Calculations on the (010) surface of MgHgSe2 in Cm (6.4 Å film) with HSE03 yield an electron affinity of 3.93 eV.

Calculations on the (100) surface plane of Sc4TiN4 in I4/m (slab thickness = 13.9 Å) with OFR2 yield a work function of 2.38 eV.

Calculations on the neutral point defect Sb(Sn) in ZnGaSnSb3 in Imm2 (30-atom supercell) with MS-B86bl yield a density of states within about 0.4 eV of the Fermi level of 0.132 states/eV per atom.

With HSE06, we obtain for the (110) surface plane of MgScZrIr in F-43m (slab thickness = 14.1 Å) (remark: doubtful: the cells may differ in a second way, such as a distortion that only some of them made, so their differences needn't come from the stated change) a work function of 3.08 eV.

Calculations on Cs2AuCdO in P21/m with r2SCAN+D3(BJ) yield a formation energy of -0.76 eV per atom.

With PBEsol, we obtain for a thin film exposing the (100) face of ruthenium diboride (roughly 10 Å in thickness, outermost Ru sites occupied by Ir) a density of states within about 0.2 eV of the Fermi level of 0.266 states/eV per atom.

With MACE-MPA-0 (machine-learned potential), we obtain for V5Cr4 in I4/mmm an elastic constant C44 of 59.67 GPa, a Poisson's ratio (Hill average) of 0.348, a longitudinal speed of sound in a polycrystal of 7.231 km/s, a transverse speed of sound in a polycrystal of 3.491 km/s and an elastic Debye temperature of 502.5 K.

Calculations on scandium(III) telluride in R-3 with MACE-MPA-0 (machine-learned potential) yield an elastic constant C44 of 25.02 GPa, a Poisson's ratio (Hill average) of 0.223, a longitudinal speed of sound in a polycrystal of 3.629 km/s, a transverse speed of sound in a polycrystal of 2.167 km/s and an elastic Debye temperature of 227.8 K.

Calculations on Ba5Ag in P4/mmm with r2SCAN+SOC yield a density of states within about 0.2 eV of the Fermi level of 1.296 states/eV per atom.

Calculations on the point defect Cu(Mn) in lithium manganese phosphate in Cmcm (substituted fraction x = 1/4) with PBEsol (remark: not the ground state) yield a lattice constant a of 5.591 Å, a lattice constant b of 8.201 Å, a lattice constant c of 6.203 Å, a mean distance from the doped site to its 6 nearest neighbours of 2.171 Å and a change in volume per atom of -1.790 %.

Calculations on zinc sulfide in Cm with HSE06 yield a theoretical widest gap near the Fermi level of 3.441 eV and a theoretical gap between filled and empty levels of 3.441 eV. When ZnS (phase not stated) is measured, the band gap is 3.7 eV (298 K).

Calculations on Nb2TiMoC4 in I-4m2 with PET-MAD-S 1.6 (machine-learned potential) (remark: without LO-TO splitting) yield a highest zone-center phonon of 588 cm⁻¹.

With PET-OMat-S+D3(BJ) (machine-learned potential), we obtain for the neutral point defect V(Ga) in InGaAl4Sb6 in Pm (48-site supercell, all Δμ = 0 relative to the elemental phases) a formation energy of 1.78 eV.

With PBEsol, we obtain for the neutral point defect V(Ga) (site 2 of 3) in MgY4Ga3 in P4/mmm (32-atom supercell) a density of states within about 0.4 eV of the Fermi level of 0.700 states/eV per atom.

With HSE06, we obtain for ordered SnAs0.8P0.2 in I4/mmm (remark: doubtful) a density of states within about 0.2 eV of the Fermi level of 0.362 states/eV per atom.

Calculations on the (11-20) surface plane of In2Ga3AsSb4 in R3m (slab thickness = 6.6 Å) with HSE06 yield a theoretical band gap of 0.68 eV.

With r2SCAN+D3(BJ), we obtain for the (11-20) surface plane of CaGeSeO6 in P312 (slab thickness = 4.9 Å) a theoretical smallest direct gap of 3.213 eV.

Calculations on the (110) surface plane of chalcopyrite lithium aluminum telluride (slab thickness = 6.7 Å) with HISS yield an electron affinity of 3.54 eV.

With r2SCAN, we obtain for a thin film exposing the (100) face of Fe10Si (~10 Å thick) a work function of 3.89 eV.

Calculations on the (110) surface of Ge3C2 in Imm2 (11.4 Å film) with PBEsol yield a surface energy of 1.70 J/m².

With mTASK, we obtain for the (110) surface of half-Heusler ZrIrAs in F-43m (17.2 Å film) an ionization energy of 3.24 eV.

With HSE06, we obtain for the point defect Pd(S) in sulfur trioxide in P21/c (substituted fraction x = 1/8) a theoretical widest gap near the Fermi level of 2.657 eV and a theoretical gap between filled and empty levels of 1.888 eV.

Calculations on the point defect K(Cs) in Cs2AgAuTe2 in P-6m2 (substituted fraction x = 1/8) with optB88-vdW yield a theoretical gap between filled and empty levels of 0.000 eV.

With HSE06, we obtain for the neutral point defect V(Ga) in Hf5IrGa2 in Fmmm (32-site supercell, all Δμ = 0 relative to the elemental phases) (remark: doubtful: it includes the strain energy of another functional's geometry) a formation energy of 2.13 eV.

With optPBE-vdW, we obtain for Ba2Pd6GeAs in R-3m (remark: doubtful: it includes the strain energy of another functional's geometry) a formation energy of -0.65 eV per atom.

Calculations on La2Pd6Al in R-3m with optB86b-vdW yield a density of states within about 0.2 eV of the Fermi level of 0.337 states/eV per atom.

With HSE06, we obtain for the point defect P(Se) (site 2 of 3) in Na2GeSe3 in P21/c (substituted fraction x = 1/12) a theoretical widest gap near the Fermi level of 1.383 eV, a theoretical gap between filled and empty levels of 1.383 eV, a net spin moment of the cell of 1 μB and a largest spin moment on one atom of 0.421 μB. In the lab, undoped Na2GeSe3 (P21/c) shows a band gap of 2.6 eV (absorption edge in optical transmission).

With PBEsol, we obtain for Mn3Ge in P63/mmc a density of states within about 0.4 eV of the Fermi level of 1.227 states/eV per atom, a spin polarisation near the Fermi level of 40.04 % and a largest spin moment on one atom of 1.460 μB. Experiment gives it an ordered moment of 2 μB (hexagonal, for Mn, neutron diffraction).

With PBEsol, we obtain for a neutral Si vacancy (site 2 of 2) in Y8Si5As in I-4 (28-atom cell, from the pure elements) a formation energy of 2.66 eV.

With HSE06, we obtain for TiNbSi2As2 in P4mm a density of states within about 0.4 eV of the Fermi level of 0.245 states/eV per atom.

Calculations on the (10-10) surface plane of CaMg2S3 in P-3m1 (slab thickness = 9.8 Å) with r2SCAN yield an ionization energy of 4.46 eV.

With r2SCAN, we obtain for MgCe2Ni2 in P4/mbm a volume of 20.2 Å³ per atom.